DFT results

1. GeO2 (space group C222_1): GGA-PBEsol atomic volume 16.3 Å³ per atom; vs observed: GeO2 (P42/mnm): volume 9.26 Å³/atom (diffraction)
2. SnSi2GeO8 (space group C2), +2.4% uniaxial strain along [010]: PET-OMat-S (machine-learned potential) atomic volume 16.5 Å³ per atom
3. RuCo4Ni2 (space group Cm), under biaxial strain of -1.6% in the (010) plane: PET-OMat-S (machine-learned potential) atomic volume 11.1 Å³ per atom
4. GeSSe (space group P3m1): PET-MAD-S 1.6+D3(BJ) (machine-learned potential) atomic volume 21.2 Å³ per atom
5. Mo3ReS8 (space group P-6m2), P = 1.5 GPa: PBE+D3(BJ) atomic volume 16.7 Å³ per atom
6. Ta2MoHg (space group Fm-3m), P = 8 GPa: r²SCAN atomic volume 17.1 Å³ per atom
7. Hf2SSe2Te (space group P3m1), P = 0.5 GPa: rev-vdW-DF2 atomic volume 25.0 Å³ per atom
8. Ti6NbN7 (space group R-3m), P = 9 GPa: GGA-PBE atomic volume 9.5 Å³ per atom
9. Li2LaGa (space group Fm-3m): r²SCAN atomic volume 20.5 Å³ per atom
10. Cd5PbS6 (space group Cm): PET-OMat-S (machine-learned potential) atomic volume 27.7 Å³ per atom
11. TaNi3GeSi3 (space group Pm), under biaxial strain of +0.75% in the (001) plane: PET-OMat-S (machine-learned potential) atomic volume 13.7 Å³ per atom
12. ZrTaNbVC4 (space group R3m), under biaxial strain of +2% in the (0001) plane: PET-OMat-S (machine-learned potential) atomic volume 11.4 Å³ per atom
13. Pt: SCAN atomic volume 14.8 Å³ per atom; vs observed: volume 15.09 Å³/atom (diffraction)
14. PtCoOSe (space group R3m), -3% uniaxial strain parallel to [11-20]: CHGNet 0.3.0 (machine-learned potential) atomic volume 14.7 Å³ per atom
15. Hf2PbSiO8 (space group I-4m2): MACE-MPA-0+D3(BJ) (machine-learned potential) atomic volume 12.4 Å³ per atom
16. Ge3N4 (space group P31c), under biaxial strain of -1.6% in the (0001) plane: PET-OMAD-S (machine-learned potential) atomic volume 12.2 Å³ per atom
17. K4InTaCl12 (space group R-3m), -3% biaxial strain in the (0001) plane: GGA-PBEsol atomic volume 26.9 Å³ per atom
18. SnCdGe2Sb4 (space group Cm): PET-OMat-S (machine-learned potential) atomic volume 32.6 Å³ per atom
19. Mg3ZnO4 (space group Pmm2): rigid-ion Morse (force field) atomic volume 11.2 Å³ per atom
20. Si4GeC2Sn (space group Pm), +3% biaxial strain in the (100) plane: optB88-vdW atomic volume 17.9 Å³ per atom
21. rock-salt NaBr (space group Fm-3m), at 8 GPa: GGA-PBE atomic volume 21.7 Å³ per atom; vs observed: NaBr (Fm-3m) at ambient pressure: volume 26.64 Å³/atom (diffraction)
22. Mg2PdAg (space group P4/mmm): PET-OMat-S (machine-learned potential) atomic volume 17.4 Å³ per atom
23. LiMg2 (space group P-3m1), +2.25% uniaxial strain parallel to [11-20]: MEAM (force field) atomic volume 22.5 Å³ per atom
24. TiN (space group P6_3/mmc): PET-MAD-S 1.6 (machine-learned potential) atomic volume 9.9 Å³ per atom; vs observed: TiN (Fm-3m): volume 9.51 Å³/atom (diffraction)
25. CdZnSe2 (space group R-3m): GGA-PBE atomic volume 21.5 Å³ per atom
26. HfMoN2 (space group P-3m1): r²SCAN atomic volume 10.9 Å³ per atom
27. rocksalt ZrN, +0.75% uniaxial strain parallel to [001]: MACE-MPA-0 (machine-learned potential) atomic volume 12.3 Å³ per atom; vs observed: unstrained ZrN (Fm-3m): volume 11.99 Å³/atom (diffraction)
28. InGaTe2 (space group I222), -4.5% biaxial strain in the (001) plane: PET-MAD-S 1.6 (machine-learned potential) atomic volume 29.5 Å³ per atom
29. cubic AlP, -1.5% uniaxial strain parallel to [110]: r2SCAN+D3(BJ) atomic volume 20.2 Å³ per atom
30. rock-salt CaO (space group Fm-3m): MACE-MPA-0+D3(BJ) (machine-learned potential) atomic volume 13.7 Å³ per atom; vs observed: volume 13.97 Å³/atom (293 K, diffraction)
31. Ag2YInS4 (space group I-4): SevenNet-l3i5 (machine-learned potential) atomic volume 26.5 Å³ per atom
32. MgZrO3 (space group I4/mcm): rVV10 atomic volume 12.8 Å³ per atom